C6H7FO3 (space group #1) | r2SCAN+D3(BJ) | volume 8 Å³ per atom [experiment: volume 8.39 Å³/atom (150 K, diffraction)]
delafossite ScCuO2 (space group #166) | rigid-ion Morse (force field) | volume 13 Å³ per atom [experiment: volume 12.75 Å³/atom (diffraction)]
CdNi2Co (space group #123) | PET-OMat-S (machine-learned potential) | volume 13 Å³ per atom
Al3Co4Ti (space group #123), -1.2% biaxial strain parallel to (110) | r2SCAN meta-GGA | volume 11 Å³ per atom
As2O3 (space group #160) | r2SCAN+rVV10 | volume 18 Å³ per atom [experiment: As2O3 (P21/c): volume 16.56 Å³/atom (diffraction)]
PbCdAs2 (space group #38) | r2SCAN meta-GGA | volume 30 Å³ per atom
TlHgN3O6 (space group #146) | r2SCAN meta-GGA | volume 15 Å³ per atom
Bi2SnCd (space group #59) | r2SCAN meta-GGA | volume 29 Å³ per atom
Ti2CaBaO6 (space group #38), +1.5% biaxial strain parallel to (010) | MACE-MPA-0 (machine-learned potential) | volume 13 Å³ per atom
In3GaZn2Ba6 (space group #71) | DFT (PBEsol) | volume 34 Å³ per atom
InAlPAs (space group Pmn21) | r2SCAN meta-GGA | volume 24 Å³ per atom
HfGeO4 (space group P21/c) | DFT (PBEsol) | volume 11 Å³ per atom [experiment: HfGeO4 (I41/a): volume 10.34 Å³/atom (diffraction)]
Na3GaI4 (space group I4/mmm), -3% uniaxial strain along [110] | AM05 | volume 34 Å³ per atom
MoTiGe (space group #62), uniaxial strain ε = +1% along [010] | PET-OMat-S (machine-learned potential) | volume 16 Å³ per atom
W7Ta (space group #65) | GAM | volume 16 Å³ per atom
Ti3HfSe8 (space group #12) | GFN1-xTB (tight binding) (remark: doubtful: it relaxed to a cell whose proportions differ from the given one's by over 8%) | volume 20 Å³ per atom
Cu6GeO8 (space group #225), P = 6 GPa | optB88-vdW | volume 12 Å³ per atom
NiPtCuAl3 (space group Pmm2), at 2.5 GPa | r2SCAN meta-GGA | volume 16 Å³ per atom
Ni2B (space group #140) | r2SCAN meta-GGA | volume 9 Å³ per atom [experiment: volume 8.82 Å³/atom (diffraction)]
Sn3Ge5 (space group #160) | DFT (PBEsol) | volume 27 Å³ per atom
Al2Nb5W (space group #115) | PET-OMat-S (machine-learned potential) | volume 17 Å³ per atom
Al3Cu2IrSc3 (space group #189) | MACE-MPA-0 (machine-learned potential) | volume 17 Å³ per atom
HfCuN2 (space group #141) | DFT (PBEsol) | volume 11 Å³ per atom
Cd5Mg2Te7 (space group #160), +0.75% biaxial strain parallel to (0001) | PET-MAD-S 1.6 (machine-learned potential) | volume 35 Å³ per atom
AlV4CuTe8 (space group #111) | DFT (PBEsol) | volume 29 Å³ per atom
AlB2As3 (space group #186) | DFT (PBEsol) | volume 16 Å³ per atom
Sr6SbP5 (space group P31m) | HSE06 hybrid DFT | volume 30 Å³ per atom
TiZr2HfTe8 (space group #10), P = 8 GPa | rVV10 | volume 26 Å³ per atom
Ni8Co4Fe (space group #12), P = 8 GPa | MEAM (force field) | volume 11 Å³ per atom
NiPd2Sn2Co3 (space group #115) | MACE-MPA-0 (machine-learned potential) (remark: doubtful: it relaxed to a cell whose proportions differ from the given one's by over 8%) | volume 14 Å³ per atom
Sn2H2Cl4 (space group #14), +2% biaxial strain parallel to (001) | r2SCAN+rVV10 | volume 25 Å³ per atom
PtS2F2 (space group C2/m) | optB88-vdW | volume 19 Å³ per atom